Simulation summary

## B1 OZn
PET-OMat-S (machine-learned potential) results
remark: without LO-TO splitting
top optical phonon: 211 cm⁻¹
measured: OZn (P63mc): highest zone-centre phonon = 552 cm⁻¹ (the silent B1 mode, at 10 K, by inelastic neutron scattering, on a single crystal)

## Sc6RhP2 (space group P-62m)
PET-OMat-S (machine-learned potential) results
remark: without LO-TO splitting
top optical phonon: 275 cm⁻¹